Within r2SCAN, the (0001) surface of K2CO3 in P63/mmc (remark: may be polar) is found to have a surface energy γ of 0.6 J/m^2.

Within r2SCAN+U, YMnTeO6 in C2/c is found to have a computed VBM–CBM gap of 1.6 eV.

Within an independent-particle absorption spectrum (r2SCAN, shifted to HSE06's gap), GaAlS3 in Cc (gap: HSE06, wavelength: 589, thickness: 500) is found to have a computed blueshift of the optical absorption onset from the electronic band gap of 0.11 eV, a refractive index at a wavelength of 589 nm of 2.32 and a birefringence at a wavelength of 589 nm of 0.026.

The (110) face of TiTa3 in Fm-3m was studied in the study of adsorption in HSE06+D4 (starting from r2SCAN's structures), where its hydrogen adsorption energy E_ads at the HSE06-D4 level equals -1.24 eV.

NaRu2Ga2C in P4/mmm was studied in r2SCAN, where its computed VBM–CBM gap equals 0.0 eV.

The (100) face of Sb2Se2S in Pnma was studied in r2SCAN+rVV10, where its ionisation energy equals 5.3 eV.

Within the study of a defect (r2SCAN, against HSE06's band edges), interstitial Li in MgBeSn2P4 in I-4 is found to have a formation energy of the defect with the Fermi level at mid-gap, under growth conditions that favour it of 0.57 eV and an interstitial formation energy at mid-gap (elemental reference) of -0.64 eV.

Within HSE06, AgIn5Te8 in P-42m is found to have a computed VBM–CBM gap of 1.1 eV. Experimentally, AgIn5Te8 (P-42m) has a band gap of 1.11 eV (optical).

The (320) face of MgZnO2 in Pna2_1 was studied in r2SCAN+rVV10, where its surface energy γ equals 1.5 J/m^2.

The (001) face of Rb2BaTa2O7 in I4/mmm was studied in r2SCAN, where its surface energy γ equals 0.2 J/m^2.

Within r2SCAN, BaRh3Pb2 in P6/mmm is found to have a B_0 of 103 GPa.

The (100) face of Bi3Nb12VO36 in P1 was studied in r2SCAN, where its surface energy γ equals 0.8 J/m^2.

The (03-2) face of CrZr15O32 in P1 was studied in r2SCAN (remark: may be polar), where its surface energy γ equals 1.2 J/m^2.

Within r2SCAN, SrAu2P4 in Fddd is found to have a formation energy from the elements of -0.5 eV/atom.

The (100) surface of La2Cu5Ga3 in Pm was studied in r2SCAN, where its surface energy γ equals 1.3 J/m^2.

The (010) surface of YRhZn2 in Cmcm was studied in RPBE, where its RPBE adsorption energy of N equals -0.61 eV.

Within r2SCAN, TaWNi6 in Pmm2 is found to have a formation energy from the elements of -0.2 eV/atom.

Within r2SCAN, the (102) surface of Sm5TlGa2 in I4/mcm is found to have a surface energy γ of 1.0 J/m^2.

ZnSnBi2 in I-42d was studied in r2SCAN, where its shear modulus equals 19 GPa and its tensile modulus equals 49 GPa.

Within r2SCAN, against HSE06's band edges, an indium substitutional on silicon (In_{Si}) in 10H-SiC in P3m1 is found to have an acceptor level position above E_v of 0.72 eV and a depth of the deepest CTL from the closest band edge of 0.72 eV.

HoPd2In7 in I4/mmm was studied in r2SCAN (remark: 4f moments left out), where its net magnetization equals 0.0 Bohr magnetons per atom.

A boron interstitial (B_{i}) in Sc2ZnN in Cmcm was studied in r2SCAN, where its binding energy E_b of one inserted B atom equals -0.36 eV, its V(host + one B atom) − V(host) equals 7.4 Å3 and its ΔM_tot of the cell on adding one B atom equals 0.00 μ_B.

Y2GaGe2 in Immm was studied in r2SCAN, where its shear modulus equals 47 GPa and its tensile modulus equals 117 GPa.

CaNb3O6 in Immm (compare: elements) was studied in PBEsol, where its V_0 (PBEsol) equals 11.96 A^3/atom, its E_f (PBEsol) equals -2.712 eV/atom and its maximum local magnetic moment (PBEsol) equals 0.00 μ_B.

Within r2SCAN+rVV10, SnSbTe3 in P2_1/m is found to have a formation energy from the elements of -0.2 eV/atom.

The (111) face of pyrochlore Y2Hf2O7 was studied in r2SCAN (remark: may be polar), where its surface energy γ equals 1.6 J/m^2.

Within r2SCAN, NdCu4Si2 in P4_2/mnm (elements: metals) is found to have a lowest energy change on exchanging the positions of two dissimilar atoms of 0.91 eV.

O3-NaTiO2 was studied in r2SCAN, where its mass density equals 4.02 g/cm³, its ΔE vs. competing phases equals -4 meV/atom, its cohesive energy equals 5.56 eV/atom and its N(E_F) equals 0.29 per eV per atom.

Within r2SCAN, the (111) face of RuH in Fm-3m is found to have a vacuum work function of 5.2 eV.

Within r2SCAN, Ni2PtB in Cmcm is found to have a mean atomic volume of 10 A^3/atom.

Ba3Ta2S7 in I4/mmm was studied in r2SCAN+rVV10, where its mass density equals 5.66 g/cm³, its ΔE vs. competing phases equals 30 meV/atom, its cohesive energy equals 5.60 eV/atom and its N(E_F) equals 0.20 per eV per atom.

The (001) face of Cu33Ag7 in P1 was studied in r2SCAN, where its surface energy γ equals 1.4 J/m^2.